Simulation summary

As measured, ZnSnO3 (R-3) has a band gap of 3.7 eV (powder, optical absorption). With PBE+D3(BJ), we obtain for ZnSnO3 (space group C2/m) a calculated bandgap energy of 0.8 eV.
With DFT-LDA, we obtain for monoclinic CsNa3O2 (space group C2/m) a calculated bandgap energy of 1.3 eV.
As measured, bulk ZnO (P63mc) has a band gap of 3.4 eV (298 K). With HSE06 hybrid DFT, we obtain for the (10-10) surface of wurtzite ZnO (space group P63mc) (11.4 Å film) a calculated bandgap energy of 2.4 eV.
Calculations on orthorhombic SrZrAg2Ga2 (space group Imm2) with DFT-LDA yield a calculated bandgap energy of 0.0 eV.
Calculations on tetragonal Pb2SnSe2Te (space group I4mm) with HSE06@PBE yield a calculated bandgap energy of 0.2 eV.
With DFT (PBEsol), we obtain for the (100) surface of Cd3F2Br4 (space group I4/mmm) (11.9 Å film) a calculated bandgap energy of 1.8 eV.
With r2SCAN meta-GGA, we obtain for a (110) film of LiZnP (about 14 Å thick, with Ag for the outermost Li) a calculated bandgap energy of 1.0 eV.
Experiment gives GaTe0.5Se0.5 (alloy, monoclinic, C2/m) a band gap of 1.8 eV (nanostructure, photoluminescence). With HSE06@PBE, we obtain for a 2D sheet of rhombohedral Ga2TeSe (space group R3m) (4L) a calculated bandgap energy of 0.8 eV.
When bulk V2AlC (MAX phase, P63/mmc) is measured, the band gap is 0 eV (a metal, no gap). Calculations on the 211 MAX phase vanadium aluminium carbide (10-10) surface (12.6 Å slab) with r2SCAN meta-GGA yield a calculated bandgap energy of 0.0 eV.
With AM05, we obtain for HfScW2VMo (space group Cm) a calculated bandgap energy of 0.0 eV.
With HSE06@PBE, we obtain for the rhombohedral MgZnSe2 (11-20) surface (space group R3m) (4.1 Å slab) a calculated bandgap energy of 3.6 eV.
Calculations on tetragonal Cs2InBiBr4Cl2 (space group I4/mmm) with HSE06 hybrid DFT yield a calculated bandgap energy of 1.4 eV.
In the lab, GaAlO3 (alloy, R-3c) shows a band gap of 6.45 eV (film, XPS energy-loss onset). With HSE06@PBE, we obtain for monoclinic GaAlO3 (space group C2/m) a calculated bandgap energy of 5.1 eV.
Calculations on the monoclinic caustic soda (010) surface (space group P2_1/m) (15.2 Å slab) with DFT (PBEsol) yield a calculated bandgap energy of 2.3 eV.
With DFT (PBE), we obtain for the monoclinic Sn5Sb (010) surface (space group Cm) (6.0 Å slab) a calculated bandgap energy of 0.0 eV.
With DFT-LDA, we obtain for the ε-titanium(II) oxide (10-10) surface (11.4 Å slab) a calculated bandgap energy of 0.0 eV.
As measured, MgO (Fm-3m) has a band gap of 7.8 eV. With DFT-LDA, we obtain for B4 magnesium monoxide a calculated bandgap energy of 3.4 eV.
With WC, we obtain for cubic Cs2KGaCl6 (space group F-43m) a calculated bandgap energy of 3.7 eV.
Calculations on half-Heusler TiPtGe (space group F-43m) with DFT (PBE) yield a calculated bandgap energy of 0.9 eV.
Calculations on the rhombohedral CdZnSeTe (11-20) surface (space group R3m) (4.3 Å slab) with r2SCAN meta-GGA yield a calculated bandgap energy of 2.5 eV.
Calculations on rhombohedral ScIn6GaO12 (space group R3) with DFT (PBE) yield a calculated bandgap energy of 1.8 eV.
Calculations on the tetragonal K4IrO4 (100) surface (space group I4/m) (15.6 Å slab) with DFT (PBEsol) (remark: doubtful: the gap is so narrow that the bands may be crossed or inverted) yield a calculated bandgap energy of 0.1 eV.
Calculations on the orthorhombic IrCu2Al3 (010) surface (space group Cmmm) (18.8 Å slab) with r2SCAN meta-GGA yield a calculated bandgap energy of 0.0 eV.
Calculations on triclinic HfSnSi2O8 (space group P1) with DFT (PBE) yield a calculated bandgap energy of 3.3 eV.
Calculations on the cubic Ta3Cu (111) surface (space group Pm-3m) (9.3 Å slab) with DFT (PBE) yield a calculated bandgap energy of 0.0 eV.
Calculations on the monoclinic gallium orthoniobate (110) surface (space group C2/m) (10.8 Å slab) with r2SCAN meta-GGA yield a calculated bandgap energy of 3.8 eV.
With DFT (PBEsol), we obtain for cubic Sc2ZnO4 (space group Fd-3m) a calculated bandgap energy of 3.0 eV.
Calculations on the (11-20) surface of HgZn4Se3Te2 (space group R3m) (8.3 Å film) with DFT (PBE) yield a calculated bandgap energy of 1.5 eV.
Measurements on CdTiO3 (R-3) find a band gap of 4.0 eV (film, 151.04 nm, UV-Vis transmission). With mBJ, we obtain for ilmenite CdTiO3 (space group R-3) a calculated bandgap energy of 4.3 eV.
Calculations on Pb2HfTiO6 (space group I4/m) with DFT-LDA yield a calculated bandgap energy of 2.1 eV.
Calculations on a 2D sheet of Al8Te4Se3S with HSE06@PBE yield a calculated bandgap energy of 2.2 eV.
Calculations on the monoclinic Ni3Sn2Sb2 (110) surface (space group C2/m) (11.3 Å slab) with r2SCAN meta-GGA yield a calculated bandgap energy of 0.0 eV.